compound, symmetry, system, method, remark, result, measured
chalcopyrite MgSiP2, -, "Re-for-Mg substitution (Re_Mg), 10% Re", r2SCANh, -, calculated widest gap near the Fermi level 0.631 eV; calculated gap between filled and empty levels 0.000 eV; net spin moment of the cell 1 μB; largest spin moment on one atom 0.401 μB, "undoped MgSiP2 (chalcopyrite, I-42d): band gap 2.34 eV (UV-vis-NIR transmittance)"
Al6PAs3Sb2, Pm, "neutral Sb vacancy (site 1 of 2), 24-atom cell", DFT (PBEsol), -, calculated gap between filled and empty levels 0.000 eV, -
Co1 Ga1 Ni2 Y4, Pmm2, -, AM05, doubtful: it includes the strain energy of another functional's geometry, formation energy -0.38 eV per atom, -
Al5 Mo1 Ti2, P4/mmm, "Hf-for-Ti substitution (Hf_Ti) (site 2 of 2), 1 in 8", r2SCAN meta-GGA, -, density of states within about 0.4 eV of the Fermi level 0.610 states/eV per atom, -
(11-20)-oriented Hg1 S3 Te1 Zn3 surface, P3m1, 8.0 Å film, DFT-LDA, -, electron affinity 4.27 eV, -
Co8 Ti1, I4/mmm, -, DFT (PBEsol), -, density of states within about 0.2 eV of the Fermi level 1.119 states/eV per atom; spin polarisation near the Fermi level -60.75 %; shear modulus (Hill average) 104.2 GPa; Young's modulus (Hill average) 270.5 GPa; elastic constant C11 378.7 GPa; elastic constant C12 107.2 GPa, -
HfMoSb, I4/mmm, "Re substituting for Mo, 25% Re", TPSS, -, density of states within about 0.4 eV of the Fermi level 0.465 states/eV per atom, -
(001)-oriented Rh2 Ta1 surface, Cmcm, 5.8 Å film, r2SCAN+SOC, -, density of states within about 0.2 eV of the Fermi level 0.817 states/eV per atom, -
As3 Ga5 In1 P3, Pmm2, "neutral P-on-Ga antisite (P_Ga) (next to 3 As and 1 P), 24-atom cell, from the pure elements", DFT (PBEsol), doubtful, formation energy 2.32 eV, -
Al2 O9 Sr3 Ti1, P-3m1, "In-for-Al substitution (In_Al), 1 in 6", r2SCAN meta-GGA, -, lattice constant a 5.482 Å; lattice constant c 6.722 Å; mean distance from the doped site to its 6 nearest neighbours 2.083 Å; change in volume per atom 3.506 %, -
Au2 Ge1 Sb1, R-3m, "neutral Au vacancy (V_Au), 28-atom cell", r2SCAN meta-GGA, -, density of states within about 0.4 eV of the Fermi level 0.427 states/eV per atom, -
Hf1 Mo1 N6 Nb3 Zr1, Amm2, -, DFT (PBEsol), -, formation energy -1.31 eV per atom, -
Ge5 Si1 Sn4, Cm, "neutral Sn vacancy (V_Sn) (site 3 of 4), 30-atom cell, from the pure elements", r2SCAN+SOC, doubtful: it includes the strain energy of another functional's geometry, formation energy 1.71 eV, -
Sc10In3Sb3, P-62m, "neutral In vacancy, 32-atom cell, from the pure elements", PET-OMAD-S (machine-learned potential), -, formation energy 2.47 eV, -
(001)-oriented Au1 Ga6 Ru5 surface, Immm, 6.4 Å film, r2SCAN+rVV10+SOC, doubtful, density of states within about 0.2 eV of the Fermi level 0.834 states/eV per atom, -
Ca1 P1 Pt1, P213, -, r2SCAN+SOC, -, density of states within about 0.4 eV of the Fermi level 0.318 states/eV per atom, -
Y2Ni4GeSb3, C222, "Mn substituting for Ni (site 2 of 3), 1 in 12", r2SCAN meta-GGA, -, density of states within about 0.4 eV of the Fermi level 0.442 states/eV per atom; spin polarisation near the Fermi level -5.48 %; net spin moment of the cell 4.231 μB; largest spin moment on one atom 3.835 μB, -
I6 Rb2 Re1, Fm-3m, -, DFT (PBEsol), not the ground state, bulk modulus 12 GPa, -
Ca2 O6 Te1 Zn1, R3, "Sc-for-Ca substitution (Sc_Ca) (site 1 of 2), 1 in 6", DFT (PBEsol), -, substitution energy -0.46 eV, -
Ag3TeSe4, Pmn21, -, MACE-MPA-0 (machine-learned potential), -, lowest optical phonon at the zone centre (negative if imaginary) 24.53 cm⁻¹, -
Al2 Ga5 In1 Sb8, P1, "neutral Sb vacancy (V_Sb) (site 2 of 8), 32-atom cell, from the pure elements", DFT (PBEsol), -, formation energy 2.17 eV, -
(110)-oriented Fe1 W3 surface, Fm-3m, 8.7 Å film, rVV10, -, density of states within about 0.2 eV of the Fermi level 1.040 states/eV per atom; spin polarisation near the Fermi level -0.29 %; largest spin moment on one atom 1.836 μB, -
tetragonal CaTiO3 perovskite, -, -, BEEF-vdW, doubtful: it includes the strain energy of another functional's geometry, formation energy -3.19 eV per atom, "CaTiO3 (perovskite, orthorhombic, Pnma): formation enthalpy -1661 kJ/mol (298 K)"
Pt1 S1 Se2 Y4, P2/m, -, r2SCAN meta-GGA, -, lattice constant a 7.085 Å; lattice constant b 3.983 Å; lattice constant c 7.131 Å, -